CoPd2Zn in P4mm, -0.75% biaxial strain in the (001) plane by DFT (PBEsol) -> cell volume per atom 13.1 Å³/atom
hexagonal Mg7Li in P-6m2 by DFT (r2SCAN) -> near-Fermi-level density of states (DOS, window half-width ≈ 0.2 eV) 0.335 states/eV per atom
Y3CoZn2 in P4/mmm, at 3 GPa by WC -> magnetic moment per atom 0.07 μB/atom
monoclinic Ti4Mo3 in C2/m, -3% biaxial strain parallel to (100) by DFT (r2SCAN) -> cell volume per atom 15.8 Å³/atom
tetragonal NaLaZr2O6 in P4/mmm by DFT (PBEsol) -> formation energy from the elements -3.25 eV/atom
Ta5Ga6 in Cmmm by PET-MAD-S 1.6 (machine-learned potential) -> formation energy from the elements -0.17 eV/atom
orthorhombic Cs3KRb2Se6 in Imm2 by SevenNet-l3i5 (machine-learned potential) -> min. optical phonon freq. at Γ (imag. as negative) 34.17 cm^-1
CaFe2O4-type NaTi2O4 by LAK -> near-Fermi-level density of states (DOS, window half-width ≈ 0.4 eV) 0.289 states/eV per atom, near-EF spin polarization 82.27 %, maximum spin magnetic moment on a single atom 0.473 Bohr magnetons
tetragonal C6H8FNSe2 in P41 by rVV10 -> cell volume per atom 10.3 Å³/atom
tetragonal NbGeO4 in I-4 by DFT (r2SCAN) -> cell volume per atom 21.6 Å³/atom
orthorhombic Nb3Ru5Ni4 in Pmmm by r2SCAN+rVV10 -> cell volume per atom 13.3 Å³/atom
rhombohedral Mg2Fe3In in R-3m by DFT (PBEsol) -> cell volume per atom 15.5 Å³/atom
Nd2MnReGa2 in P-4m2 by DFT (r2SCAN) -> magnetic moment per atom 1.69 μB/atom
tetragonal CuO in P42/mmc, +1.5% biaxial strain parallel to (110) by DFT (r2SCAN) -> out-of-plane strain normal to (110) -2.785 %
tetragonal Yb2Sc2O in P4/mmm, under 8 GPa by r2SCAN-L -> cell volume per atom 19.2 Å³/atom
tetragonal Pb3SnTi2O9 in P4/mmm, under 1.5 GPa by DFT (PBEsol) -> cell volume per atom 12.5 Å³/atom
monoclinic Mo8Al in C2/m by DFT (r2SCAN) -> near-Fermi-level density of states (DOS, window half-width ≈ 0.2 eV) 0.531 states/eV per atom
orthorhombic Ti6Nb3FeCo2 in Cmmm by DFT (r2SCAN) (remark: doubtful: it includes the strain energy of another functional's geometry) -> formation energy from the elements -0.13 eV/atom
SbSiSe in P4/nmm by mBEEF -> calculated electronic band gap 0.00 eV
monoclinic ordered Mg0.125Hg0.875O in Cm by DFT (r2SCAN) -> conduction-band effective mass 0.43 m0
monoclinic RhCuAl4 in C2/m by DFT (PBEsol) -> near-Fermi-level density of states (DOS, window half-width ≈ 0.2 eV) 0.291 states/eV per atom
tetragonal NaIn3P2Te2 in P-4m2 by N12 -> calculated min. direct gap 0.548 eV
In2Te3 in Fddd by DFT (PBEsol) -> formation energy from the elements -0.21 eV/atom; vs observed: In2Te3 (F-43m): formation enthalpy -191.6 kJ/mol (298.15 K)
triclinic BaSi7P10 in P1, +1.6% biaxial strain parallel to (001) by PBE0 -> calculated electronic band gap 2.12 eV
trigonal Mn2Fe3Al4 in P-3m1, under 8 GPa by DFT (PBEsol) -> magnetic moment per atom 0.66 μB/atom
TiSe2 in Pa-3 by DFT-LDA -> cell volume per atom 20.2 Å³/atom; vs observed: TiSe2 (P-3m1): volume 21.60 Å³/atom (diffraction)
rhombohedral La2Rh3Hg in R-3m by DFT (PBEsol) -> min. optical phonon freq. at Γ (imag. as negative) 37.67 cm^-1
trigonal InCdTiCl6 in P312 by hybrid DFT (HSE06) -> magnetic moment per atom 0.11 μB/atom
orthorhombic Mg2Zn3S2Se3 in Imm2, +2% (010) biaxial strain, out-of-plane dimension fixed by hybrid DFT (HSE06) -> calculated electronic band gap 2.74 eV
orthorhombic EuAu in Cmcm, +1.6% biaxial strain parallel to (001) by DFT (PBEsol) -> cell volume per atom 26.0 Å³/atom
trigonal CoAg3Sn4 in P-3m1 by MACE-MPA-0 (machine-learned potential) -> elastic modulus C44 27.05 GPa, Poisson's ratio (Voigt–Reuss–Hill average) 0.367, longitudinal sound velocity vl (polycrystalline) 3.258 km/s, speed of sound (shear waves, polycrystal) 1.494 km/s, elastic Debye temperature θD 178.9 K
tetragonal Ba2TiO4 in I4/mmm by TASK -> calculated electronic band gap 2.65 eV